Computed values

According to PBEsol, monoclinic Ni₂CoFe₅B₈ (#6) (under uniaxial strain of +1% in the [100] direction) has a calculated band gap Eg of 0.0 eV.

According to HSE06@PBE, chalcopyrite LiInSe2 (I-42d) has a calculated band gap Eg of 2.3 eV. As measured, LiInSe2 (Pna21) has a band gap of 2.86 eV.

At the vdW-DF-cx level, hexagonal MoNbN₂ (#194) (+2.4% strain along [0001], no Poisson relaxation) shows a calculated band gap Eg of 0.0 eV.

According to HSE06@PBE, tetragonal MgSnO₂ (#99) has a calculated band gap Eg of 2.2 eV.

According to r2SCAN0, anatase titanium(IV) oxide (biaxial ε∥ = +3%, (001) plane) has a calculated band gap Eg of 4.4 eV. In experiments on unstrained TiO2 (anatase, I41/amd), the band gap is 3.2 eV (bulk value).

At the PBE0 level, trigonal Mg₂SrN₂ (#164) (biaxial ε∥ = -2.4%, (0001) plane) shows a calculated band gap Eg of 3.5 eV.

At the PBE level, γ-Si3N4 (Fd-3m) shows a calculated band gap Eg of 3.3 eV. Experiment gives Si3N4 (Fd-3m) a band gap of 4.8 eV (cubic spinel, powder, soft X-ray absorption and emission spectroscopy).

At the LDA level, monoclinic Zr₃HfO₈ (#6) (biaxial ε∥ = +1.2%, (001) plane) shows a calculated band gap Eg of 4.2 eV.

According to PBE0@PBE, monoclinic Y₂Tl₂S₃O (#6) (in the unit cell of K₂Y₂S₃O) has a calculated band gap Eg of 2.6 eV.

At the PBE level, triclinic TiZnLi₂H₈ (#2) (at p = 5 GPa) shows a calculated band gap Eg of 0.3 eV.

According to HSE03, tetragonal V₂YLaO₆ (#123) (remark: not the ground state) has a calculated band gap Eg of 0.0 eV.

According to PBE0, monoclinic Ga₆P₄SbAs (#8) has a calculated band gap Eg of 2.4 eV.

According to r²SCAN, trigonal Mg₂Br₃I (#156) (under uniaxial strain of +3% in the [112̄0] direction) has a calculated band gap Eg of 3.7 eV.

At the HSE06@PBE level, Sr2HfSnO6 (C2/m) (+2% biaxial strain in the (001) plane, other dimensions held) shows a calculated band gap Eg of 5.1 eV.

At the HSE06@PBE level, rhombohedral AlBNAs (#160) (biaxial ε∥ = -0.75%, (0001) plane) shows a calculated band gap Eg of 0.9 eV.

At the GW (G0W0@PBE) level, cubic RuSi (ruthenium monosilicide) (#216) shows a calculated band gap Eg of 0.3 eV. As measured, RuSi (P213) has a band gap of 0.26 eV (electrical transport).

At the PBEsol level, orthorhombic In₃N₂As (#44) (biaxial ε∥ = +1%, (001) plane) shows a calculated band gap Eg of 0.0 eV.

According to PBEsol, monoclinic ZnMnS₂ (#8) (biaxial ε∥ = +1%, (001) plane) has a calculated band gap Eg of 1.3 eV.

According to PBE, cubic LaAgCs₂Cl₆ (#225) (remark: doubtful) has a calculated band gap Eg of 3.4 eV.

At the PBE level, hcp cobalt metal (#194) (under biaxial strain of -4.5% in the (0001) plane, other dimensions fixed) shows a calculated band gap Eg of 0.0 eV. In experiments on unstrained Co (P63/mmc), the band gap is 0 eV (a metal, no gap).

At the WC level, In2S (Pn-3m) shows a calculated band gap Eg of 0.0 eV.

According to PBE, Ta2TiVSi4 (P2/m) has a calculated band gap Eg of 0.0 eV.

According to LDA, tetragonal Bi₂YO₄Cl (#123) (biaxial ε∥ = +2.25%, (110) plane) has a calculated band gap Eg of 1.3 eV. When unstrained Bi2YO4Cl (P4/mmm) is measured, the band gap is 2.5 eV (powder, diffuse reflectance).

At the revPBE level, PbTiO2Te (Pmm2) shows a calculated band gap Eg of 0.0 eV.